Computed values

compound & space group & system & theory & remark & result & lab value \\
\hline
MgZnO2 & No. 156 & -1.5% strain applied along the [0001] axis & GGA-PBEsol & - & energy relative to the unstrained cell 0.920 meV/atom; uniaxial stress, positive in tension -1.478 GPa & - \\
Ru2PtNiAl4 & P4/mmm & on the lattice of Co2PtNiAl4 & revPBE & - & density of states within about 0.2 eV of the Fermi level 0.426 states/eV per atom & - \\
CrVSe4 & Imma & - & GGA-PBEsol & - & density of states within about 0.4 eV of the Fermi level 0.702 states/eV per atom; spin polarisation near the Fermi level 61.55 %; largest spin moment on one atom 2.649 μB & - \\
TaMnRhAl & No. 216 & lattice fixed to that of TaMnCoAl & PET-OMat-S (machine-learned potential) & - & longitudinal speed of sound in a polycrystal 6.476 km/s; transverse speed of sound in a polycrystal 3.527 km/s; elastic Debye temperature 497.1 K & - \\
TiCoNi2Al2 & Amm2 & - & GGA-PBE & - & volume 13 Å³/atom & - \\
Fe2CoAu & No. 123 & (110) biaxial strain, ε = -1.5% & GGA-PBEsol & - & net magnetic moment 1.8 μB/atom & - \\
Zn5HgSe2Te4 & P3m1 & on the lattice of Cd5HgSe2Te4 & HSE & - & calculated smallest direct gap 0.239 eV & - \\
PbZnSeTe & No. 69 & under 6 GPa pressure & DFT-LDA & - & density of states within about 0.2 eV of the Fermi level 0.451 states/eV per atom & - \\
TaNbW2Si8 & Cmm2 & Cmm2 order with 25% unlike pairs & PET-OMAD-S (machine-learned potential) & - & volume 14 Å³/atom & - \\
SiO2 (silica) & No. 141 & - & GGA-PBEsol & - & bulk modulus 237 GPa & SiO2 (rutile type, P42/mnm): bulk modulus 306 GPa (single crystal, Brillouin scattering) \\
InAl5P2As4 & No. 25 & (010) biaxial strain, ε = -1.2% & HSE06@PBE & - & calculated band gap 1.8 eV & - \\
TaGe & F-43m & - & GGA-PBEsol & - & volume 25 Å³/atom & - \\
InCrF4 & No. 215 & lattice fixed to that of InTiF4 & LDA+U & - & net magnetic moment 0.5 μB/atom & - \\
GaIn3O6 & No. 8 & +2.4% (001) biaxial strain, out-of-plane dimension fixed & GGA-PBE & - & mean distance to the nearest neighbour 2.044 Å; shortest distance from In to its first shell of neighbours 2.073 Å; longest distance from In to its first shell of neighbours 2.601 Å & - \\
HfTiO4 (hafnium titanate) & No. 119 & +2% strain applied along the [001] axis & RPBE & - & energy relative to the unstrained cell 1.901 meV/atom; uniaxial stress, positive in tension 2.387 GPa & - \\
TcN (technetium mononitride) & No. 194 & - & r²SCAN & - & density of states within about 0.2 eV of the Fermi level 0.615 states/eV per atom; mean Fermi velocity 5.627 10⁵ m/s & - \\
Zn3SeTe2 & No. 21 & - & Stillinger-Weber (force field) & doubtful: it relaxed to a cell whose proportions differ from the given one's by over 8% & lowest optical phonon at the zone centre (negative if imaginary) 48.37 cm⁻¹ & - \\
Y2ScAlN4 & No. 166 & - & MACE-MPA-0 (machine-learned potential) & - & elastic constant C44 110.6 GPa & - \\
MoAsF & No. 160 & +1.5% strain applied along the [1-100] axis & rVV10 & doubtful & hole mass (harmonic mean over directions) 1.882 m_e & - \\
HfGeO4 & P-4m2 & at 20 GPa & GGA-PBE & doubtful & mean distance to the nearest neighbour 1.921 Å; mean distance from the Ge site to its 4 nearest neighbours 1.889 Å & - \\
CrTiZrN3 & No. 44 & (001) biaxial strain, ε = +1% & GGA-PBEsol & - & net magnetic moment 0.4 μB/atom & - \\
TiW3C2N2 & No. 156 & +1.6% strain applied along the [1-100] axis & GGA-PBEsol & - & volume 10 Å³/atom & - \\
Co9S8 (nonacobalt octasulfide) & No. 225 & (001) biaxial strain, ε = +2% & r²SCAN & - & density 5.553 g/cm³; mean distance to the nearest neighbour 2.140 Å; shortest distance from S to its first shell of neighbours 2.100 Å; longest distance from S to its first shell of neighbours 2.398 Å; strain normal to the (001) plane -1.366 % & unstrained Co9S8 (pentlandite, Fm-3m): density 5.34 g/cm³ (X-ray cell) \\
SnPbTi2O6 & No. 99 & - & GGA-PBE & - & elastic constant C13 41.66 GPa; elastic constant C33 46.38 GPa; elastic constant C44 26.67 GPa; Poisson's ratio (Hill average) 0.257; longitudinal speed of sound in a polycrystal 4.239 km/s; transverse speed of sound in a polycrystal 2.424 km/s & - \\
La2O3 (lanthanum oxide) & No. 191 & - & DFT-LDA & - & mean electronic relative permittivity 3.712; long-wavelength refractive index (mean over directions) 1.927 & La2O3 (P-3m1): electronic permittivity 4 (refractive index squared); La2O3 (phase not stated): refractive index 1.88 (at 525 nm, approximate, for 500-550 nm) \\
chalcopyrite silver aluminum selenide & - & (110) biaxial strain, ε = -3% & WC & - & calculated smallest direct gap 1.045 eV & unstrained AgAlSe2 (I-42d): band gap 2.7 eV (powder, diffuse reflectance) \\
NbWS4 & No. 160 & under 1.5 GPa pressure & PBE+D3(BJ) & - & lattice constant a 3.213 Å; lattice constant c 34.84 Å; density 6.476 g/cm³; mean distance to the nearest neighbour 2.428 Å; mean distance from the W site to its 6 nearest neighbours 2.414 Å & - \\
Rb2Te (rubidium telluride) & No. 194 & under 6 GPa pressure & DFT-LDA & - & volume 31 Å³/atom & - \\
TiMoTe4 & P-6m2 & +1.5% shear strain between [11-20] and [0001] & rVV10 & - & calculated band gap 0.0 eV & - \\
Na4AsBr & No. 139 & (001) biaxial strain, ε = -2% & GGA-PBE & - & strain normal to the (001) plane 0.423 % & - \\
BaSrO20 & P422 & - & PBE+D3(BJ) & doubtful & shortest distance from O to its first shell of neighbours 1.232 Å & - \\
SnPt4Se10 & - & sheet, +3% biaxial strain in its plane & GFN1-xTB (tight binding) & - & energy relative to the unstrained cell 15.77 meV/atom; mean in-plane stress, positive in tension 2.027 N/m & - \\